Computed values

Compound	Space group	System	Functional	Remark	Result	lab value
Na₂FeO₄	Cmcm	-2.4% equibiaxial strain in (001)	PET-OMat-S (machine-learned potential)	-	volume 13.7 Å³ per atom	-
LiBiO2	R-3m	-	HSE06@PBE	-	calculated band gap 2.13 eV	-
CuPt-ordered GaAlAs2	R3m	-	GW (G₀W₀@PBE)	-	calculated smallest direct gap 1.450 eV	-
W₄VN₅	I4/m	-	BLYP	-	density of states within about 0.2 eV of the Fermi level 0.528 states/eV per atom; spin polarisation near the Fermi level 56.00 %; largest spin moment on one atom 1.866 μB	-
Eu₃CoO₄	Pm-3m	-	DFT (PBE)	-	volume 14.8 Å³ per atom	-
WMoN₂	P-3m1	+1.6% equibiaxial strain in (10-10)	DFT (PBE)	-	lattice constant c 5.844 Å; density 12.31 g/cm³; mean distance to the nearest neighbour 2.200 Å; shortest distance from Mo to its first shell of neighbours 2.207 Å; longest distance from Mo to its first shell of neighbours 2.216 Å; strain normal to the (10-10) plane -1.058 %	-
Rb2SrPbBr6	P21/c	-3.6% uniaxial strain along [100]	DFT (PBE)	-	hole mass (harmonic mean over directions) 0.512 m_e; energy relative to the unstrained cell 3.939 meV/atom; uniaxial stress, positive in tension -0.854 GPa	-
NiAu	C2/m	-	DFT-LDA	-	magnetic moment 0.15 μB per atom	-
BaSrZr₂O₆	Pmm2	+1.5% equibiaxial strain in (001)	r2SCAN meta-GGA	doubtful	shortest distance from O to its first shell of neighbours 2.065 Å	-
ZrMo₂O₈	-	2D sheet	r2SCAN meta-GGA	-	electron effective mass 0.66 electron masses	-
PtPF	P3m1	at a pressure of 2 GPa	optB88-vdW	-	volume 15.7 Å³ per atom	-
rock-salt ScBi	Fm-3m	+0.5% uniaxial strain along [111]	PET-MAD-S 1.6 (machine-learned potential)	without LO-TO splitting	highest zone-center phonon 181 cm⁻¹	-
SiGe₅N₈	Pm	-	MACE-MPA-0 (machine-learned potential)	-	volume 12.3 Å³ per atom	-
CuNb	Pm-3m	-	RPBE	-	formation energy 0.22 eV per atom	-
H₂ZrTeO₆	R-3	-	PW91	-	calculated band gap 2.58 eV	-
HgZnS₂	P3m1	-	r2SCAN meta-GGA	doubtful: it includes the strain energy of another functional's geometry	formation energy -0.58 eV per atom	-
hexagonal-diamond Ge	P63/mmc	-2.25% uniaxial strain along [11-20], other dimensions held	DFT (PBEsol)	-	calculated band gap 0.00 eV	-
AlSb	F-43m	-	r2SCAN+rVV10	-	volume 29.3 Å³ per atom	volume 28.86 Å³/atom (diffraction)
RbSrLaTeO₆	F-43m	-0.8% equibiaxial strain in (111)	PET-OMAD-S (machine-learned potential)	doubtful: the cells may differ in a second way, such as a distortion that only some of them made, so their differences needn't come from the stated change	energy relative to the unstrained cell -18.97 meV/atom; mean in-plane stress, positive in tension 2.525 GPa	-
ZrHf₂NbN₄	Cmmm	uniaxial [010] strain of -1.2%	DFT (PBE)	-	volume 11.4 Å³ per atom	-
SrMnP₂	P4/nmm	-	DFT (PBEsol)	not the ground state	volume 18.7 Å³ per atom	-
HfSi₄C₅	I-4m2	-	GFN1-xTB (tight binding)	-	volume 12.2 Å³ per atom	-
KNaTiF₆	F-43m	-	DFT (PBE)	-	volume 16.5 Å³ per atom	-
CdGeBr₆	R3	-	PET-OMAD-S+D3(BJ) (machine-learned potential)	-	shear modulus (Hill average) 10.18 GPa; Young's modulus (Hill average) 25.93 GPa; elastic constant C11 39.39 GPa; elastic constant C12 16.08 GPa; elastic constant C13 8.28 GPa; elastic constant C33 30.94 GPa	-